Calculated properties

| Formula | Symmetry | Case | Method | Remark | Highest-frequency Γ mode without LO–TO splitting [cm-1] | observed |
|---|---|---|---|---|---|---|
| Sn<sub>2</sub>MgIn | Fm-3m | - | DFT-PBE | without LO-TO splitting | 135 | - |
| GeZrO<sub>4</sub> | Pmn2<sub>1</sub> | - | SevenNet-l3i5 (machine-learned potential) | without LO-TO splitting | 751 | GeZrO4 (I41/a): highest zone-centre phonon 802 cm⁻¹ (powder, Raman spectroscopy) |
| Al<sub>2</sub>PAs | R3m | - | PET-OMAD-S (machine-learned potential) | without LO-TO splitting | 437 | - |
| cubic AlSb | - | [110] axis strained uniaxially by -1.6% | PET-MAD-S 1.6 (machine-learned potential) | without LO-TO splitting | 308 | unstrained AlSb (F-43m): highest zone-centre phonon 319 cm⁻¹ (infrared reststrahlen reflectivity) |
| NiMoP2 | P63/mmc | +2.4% uniaxial strain along [0001], other dimensions held | MACE-MPA-0 (machine-learned potential) | without LO-TO splitting | 281 | - |
| B2 MgTl | - | -0.75% (001) biaxial strain | DFT-PBEsol | without LO-TO splitting | 154 | - |
| InAlPSb | Pmm2 | - | DFT-PBE | without LO-TO splitting | 347 | - |
| EuCd2PSb | P3m1 | - | MACE-MPA-0 (machine-learned potential) | without LO-TO splitting | 194 | - |